Calculated properties

crystal & space group & method & remark & result & experimental value \\
\hline
post-perovskite CaO$_3$Pt & - & r²SCAN & - & lattice constant a 3.141 Å; lattice constant b 9.886 Å; lattice constant c 7.353 Å & a = 3.126, b = 9.92, c = 7.351 Å (diffraction, on the paper's own axes) \\
zinc blende indium monoarsenide & F$\bar{4}$3m, no. 216 & vdW-DF2 & - & lattice constant a 6.375 Å & a = 6.058 Å (zincblende, ambient conditions) \\
Ag$_2$Y & I4/mmm, no. 139 & PBE0 & - & lattice constant a 3.736 Å; lattice constant c 9.242 Å & a = 3.701, c = 9.201 Å (MoSi2 type) \\
Cs$_2$HgCl$_4$ (caesium tetrachloromercurate) & Pnma, no. 62 & BLYP & - & lattice constant a 10.219 Å; lattice constant b 8.125 Å; lattice constant c 14.643 Å & a = 9.82, b = 7.607, c = 13.422 Å (orthorhombic, 300 K, powder XRD, on the paper's own axes) \\
tetragonal thallium monoselenide & - & PBE0 & - & lattice constant a 8.173 Å; lattice constant c 7.068 Å & a = 8.04, c = 7.01 Å (TlSe type) \\
calcite-type cobaltous carbonate & - & revPBE+D3 & D3 may have made this false & lattice constant a 4.687 Å; lattice constant c 14.854 Å & a = 4.658, c = 14.958 Å (calcite type (cobalticalcite), 299 K, X-ray diffraction) \\
Ba4Au3Ge20 & Pm-3n & HSE06+D3 & - & lattice constant a 10.680 Å & a = 10.797 Å (clathrate type I, 298 K) \\
skutterudite cobalt triphosphide & - & GGA-PBEsol & - & lattice constant a 7.641 Å & a = 7.711 Å (diffraction) \\